At the PBE0-D3(BJ)/SMD//B3LYP-D4 with 12 explicit outer waters level, the 1e⁻ reduction of aqueous [Ru(C$_{3}$H$_{2}$O$_{4}$)(H$_{2}$O)$_{4}$]⁺ (ligand, in any protonation state: malonate) (remark: the method's mean absolute error on like measurements is 0.19 V) shows a standard electrode potential relative to the standard hydrogen electrode (SHE) of -0.14 V.
According to a collision-limit estimate on ωB97M-V//PBE0-D3(BJ), the gas-phase reaction SbMe2Et → SbMe2 + Et (remark: not checked against measurements) has an upper bound on log10(k∞/s⁻¹) at 200 °C of -6.3, an upper bound on log10(k∞/s⁻¹) at 300 °C of -1.9 and an upper bound on log10(k∞/s⁻¹) at 400 °C of 1.3.
According to r2SCAN with a full core hole, an O atom (neighbours Ga at 1.86 Å (which has 4 O), Zn at 2.03 Å (4 O), Zn at 2.07 Å (4 O), In at 2.30 Å (4 O); 2.62 Å from the defect) at an O vacancy (charge 0; the missing O was bonded to 1 In, 1 Ga and 2 Zn; nearest metals Ga at 1.6 Å, In at 1.7 Å, Zn at 2.4 Å, Zn at 2.5 Å and Zn at 3.5 Å) in amorphous phase of In-Ga-Zn-O with 4:1:1 cation stoichiometry (broadened by 1 eV, energy scale aligned to the experimental peak of ZnO) (remark: such values missed their lab check; a learned potential made the glass) has an O K-edge onset energy (σ = 0.25 Mb) of 532.29 eV, a center of gravity of the O K-edge absorption from 528 to 548 eV of 538.43 eV, an energy position of peak 1 of 2 in the O K-edge X-ray absorption near-edge structure of 533.9 eV and a position of the 2nd of 2 oxygen K-edge absorption peaks of 535.8 eV.
According to DLPNO-CCSD(T)/CBS//B3LYP-D4 plus ωB97M-V/SMD solvation, the reaction in water of the OH⁻ anion with the silicon nitride model compound Si(OH)$_{3}$-NH$_{2}$ to break the Si–N bond (3 added explicit waters, c(etchant) = 1 mol/L, along the associative path) (remark: this method missed its lab check; ωB97M-V's Si-N barriers are far below those from measured etch rates) has a maximum Gibbs energy rise from the reactants or any minimum to a later transition state at 25 °C of 48.7 kJ/mol and a decadic logarithm of the Eyring–Polanyi rate per bond in s⁻¹ at 25 °C with etchant at 1 mol dm⁻³ of 4.3.
According to HSE06 hybrid DFT, the aluminum-vacancy pair (Al$_{\mathrm{Ga}}$–Va$_{\mathrm{Zn}}$) in monoclinic InGaZnO$_{4}$ (IGZO) (No. 10) (Ga and Zn ordered in rows, charge -1, spin 1/2, about C1 symmetry, nucleus: Zn with 4 O at 1.97 to 1.99 Å, 1.99 Å from the atom with the most spin) (remark: this charge is never the stable one; the isotropic part lacks core polarization) has a principal component of A(⁶⁷Zn) with the smallest absolute value of -14.5 MHz, an intermediate-magnitude principal value of the ⁶⁷Zn hyperfine tensor of -15.0 MHz and a principal component of A(⁶⁷Zn) with the largest absolute value of -18.2 MHz.
At the r2SCAN meta-GGA level, the Σ19 (331)[1-10] symmetric tilt grain boundary in rock-salt TaC (remark: not checked against measurements) shows a work of separation W$_{sep}$ to relaxed, clean crystal surfaces of 5.26 J/m2 and a W$_{sep}$ (perfect crystal, cleaved on the boundary planes) of 7.25 J/m2.
According to RPBE//rev-vdW-DF2, the reaction 1/2 Ru(s) + RuOF4(g) → 1/2 RuO2(s) + RuF4(g) (remark: this method missed its lab check, putting depositions too far uphill) has a reaction energy from total electronic energies of 0.09 eV, a free energy change of the reaction at 200 °C, 1 bar of each gas of -0.01 eV, a free energy change of the reaction at 300 °C, 1 bar of each gas of -0.03 eV and a free energy change of the reaction at 400 °C, 1 bar of each gas of -0.05 eV.
At the HSE06 hybrid DFT level, an O vacancy with added Cl near the interface of amorphous HfO2 on amorphous In2O3 (1.0 Å into the amorphous HfO2 from interface 1) (remark: one site in one model; includes a wider rearrangement of the stack; this method missed its lab check) shows a (+3/+1) charge transition level above the VBM of amorphous In$_{2}$O$_{3}$ of 0.97 eV.
According to HSE06 on r2SCAN+rVV10 geometries, a freestanding (011)-oriented ZrO$_{2}$ thin film 8 cation layers thick, cut from the ferroelectric orthorhombic Pca2_1 phase (polarization along c, 2 OH⁻ adsorbed on the positive surface and 2 H⁺ on the negative surface per 38 Å² cell) (remark: not checked against measurements; sensitive to the arrangement of H; the k-mesh can miss a band edge) has an electron affinity from the bulk CBM at the positive polar surface of 0.99 eV and a depth of the bulk conduction band minimum below the vacuum level of the negative polar face of 0.37 eV.
At the r2SCAN+rVV10 level, ZrO$_{2}$ (polar orthorhombic Pca2₁) doped with Yb on 6.25% of the cation sublattice and charge-balanced by vacancies on 1.56% of O sites (zero stress, single Zr$_{30}$Yb$_{2}$O$_{63}$ SQS, lowest-energy unconstrained switching path found, 32 f.u. reversed) (remark: not checked against measurements) shows a switching barrier E$_{b}$ of 26.6 meV per formula unit.
At the r2SCAN meta-GGA level, an In atom (bonded to 5 O at 2.07 to 2.29 Å) in amorphous In-Ga-Zn oxide (In:Ga:Zn = 2:2:1) (defect-free, quenched sample 2) (remark: such values missed their lab check, which had only other elements; a learned potential made the glass) shows a ¹¹⁵In quadrupolar coupling constant C_Q of -218 MHz and a quadrupolar asymmetry parameter η$_{Q}$ of 0.30.
At the DFT (PBEsol) level, Li2MgPb (Fm-3m) shows a lattice parameter a of 6.739 Å. Measurements on it find a = 6.822 Å (diffraction).
According to CCSD(T)//ωB97X-D3(BJ), electron ionization of gaseous Ru(CO)(PF$_{3}$) with neutral loss of Ru(CO) to leave PF$_{3}$⁺ and 2 free electrons (remark: not checked against measurements; some of this molecule's thresholds have a large triples correction; a ground state's spin is unsure) has a thermochemical threshold E$_{th}$(0 K) of 13.23 eV.
At the HSE06 on r2SCAN geometries level, an added Li atom in organosilicate glass (SiCOH), methyl-to-silicon ratio 2:3 (net charge +1, mean of the cells) (remark: not checked against measurements; the glass is a bond-switching model) shows an overall barrier to travel 10 Å from the most stable position of 0.81 eV.
According to r2SCAN+rVV10, Gd-substituted Ga$_{0.75}$Sc$_{0.25}$N in the zinc blende structure, with a Gd cation site fraction of 16.7% (relaxed lattice parameters and positions (zero stress), one Ga$_{28}$Sc$_{12}$Gd$_{8}$N$_{48}$ SQS, no configurational averaging) has an effective coordination number around N of 3.8 and a mean bond length of nitrogen atoms of 2.024 Å.
At the RPBE//rev-vdW-DF2 level, the reaction SiCl3OCH(CH3)2* → SiCl2OCH(CH3)2* + Cl* on Si-terminated C49-TiSi2(021) (axes a < c < b) (remark: the saddle is mainly another motion than the bond's breaking; the reactant is unbound in this method, so this means little) shows an E$_{a}$ from the adsorbed reactant of 1.12 eV.